First-principles data

YTaO₄ (space group P4̄m2) | r2SCAN | computed bandgap energy: 2.9 eV; vs measured: YTaO4 (phase not stated): optical gap 5.0 eV (luminescence excitation spectrum)
PtCdPb (space group P4̄3m) | PBE | formation energy from the elements: -0.2 eV/atom
In₂AlGaO₆ (space group R3), +2.4% biaxial strain in the (0001) plane | LDA | computed bandgap energy: 1.7 eV
Ti₂Sn (space group P6₃/mmc), -1% biaxial strain in the (0001) plane | PBE (remark: doubtful) | electronic DOS in a window of about ±0.2 eV centered on the Fermi energy: 0.587 states/eV per atom
FeB-type YNi (space group Pnma) | PBEsol | electronic DOS in a window of about ±0.2 eV centered on the Fermi energy: 0.742 states/eV per atom
HfMoN₂ (space group P6̄m2) | PET-OMat-S (machine-learned potential) (remark: without LO-TO splitting) | highest-frequency Γ mode without LO–TO splitting: 578 cm⁻¹
SrCaC₂O₆ (space group Pmc2₁) | r2SCAN | lattice parameter a: 5.263 Å | length of lattice vector b: 6.407 Å | unit-cell parameter c: 7.341 Å | D_calc: 3.323 g/cm³ | mean nearest-neighbor separation: 1.524 Å | shortest Sr nearest-neighbour distance: 2.565 Å; vs measured: a = 5.214, b = 6.43, c = 7.301 Å (diffraction, on the paper's own axes)
YSc₃Ga₃N₇ (space group R3m), on the lattice of YSc3In3N7 | BLYP | computed smallest direct gap: 1.259 eV
Si₄C₃Ge (space group P6₃mc), -3% uniaxial strain along [0001] | PET-OMat-S (machine-learned potential) | volume: 13 Å3/atom
MgMnZnN₃ (space group Cc), +2.4% biaxial strain in the (100) plane | PBE | lattice parameter a: 9.529 Å | length of lattice vector b: 5.756 Å | unit-cell parameter c: 5.305 Å | D_calc: 4.261 g/cm³ | mean nearest-neighbor separation: 1.873 Å | shortest Mg nearest-neighbour distance: 2.090 Å
Sc₂O₃ (space group R3m), +2.4% uniaxial strain along [11-20] | rigid-ion Morse (force field) | volume: 13 Å3/atom; vs measured: unstrained Sc2O3 (Ia-3): volume 11.89 Å³/atom (296 K, diffraction)
PdZnPb2O6 (space group R3) | PBEsol | lowest zone-center optical phonon frequency (negative if imaginary): 84.85 cm⁻¹
In3GaSe3S, sheet, -2.4% biaxial strain in its plane | vdW-DF2 (remark: doubtful) | valence band maximum below the vacuum level: 6.1 eV
WMoN₂ (space group Pmm2) | PBEsol | lattice parameter a: 2.845 Å | length of lattice vector b: 2.855 Å | unit-cell parameter c: 4.933 Å | D_calc: 12.75 g/cm³ | mean nearest-neighbor separation: 2.161 Å
MgGa₃ (space group Pm3̄m) | PET-OMat-S (machine-learned potential) | volume: 19 Å3/atom
t-HfO₂ | PBE | volume: 11 Å3/atom; vs measured: HfO2 (P21/c): volume 11.53 Å³/atom (diffraction)
chalcopyrite-type ZnSnSb₂, +2.4% biaxial strain in the (001) plane | HSEsol (remark: doubtful: the step to a band edge, which was taken from another method's bands, may not hold here) | computed bandgap energy: 0.0 eV; vs measured: unstrained ZnSnSb2 (I-42d): band gap 0.4 eV
LiScF₄ (space group R3̄m) | SevenNet-0 (machine-learned potential) | GH: 25.26 GPa | Hill Young's modulus EH: 66.30 GPa | c11: 131.2 GPa | c12: 50.81 GPa | c13: 30.75 GPa | c33: 72.69 GPa
TaWSe₄, nanosheet, +1.5% biaxial strain in its plane | PET-OMAD-S (machine-learned potential) | energy difference ΔE with respect to the unstrained lattice: 5.534 meV atom⁻¹ | average in-plane stress (tensile positive): 1.791 N/m
NiOsCl₆ (space group C2) | LDA | net magnetization: 0.0 μB per atom
orthorhombic SiS2 (space group Ibam) | LDA (remark: doubtful: it relaxed to a cell whose proportions differ from the given one's by over 8%) | lowest zone-center optical phonon frequency (negative if imaginary): 83.28 cm⁻¹
C, nanosheet, +3% uniaxial strain along a shortest lattice vector, other dimensions held | PBE | lowest zone-center optical phonon frequency (negative if imaginary): 870.4 cm⁻¹
K₂CrO₄ (space group Cmcm) | PBEsol | θD from the mean sound velocity: 285.4 K
ZrTiO₄ (space group P2/c) | PBEsol | volume: 13 Å3/atom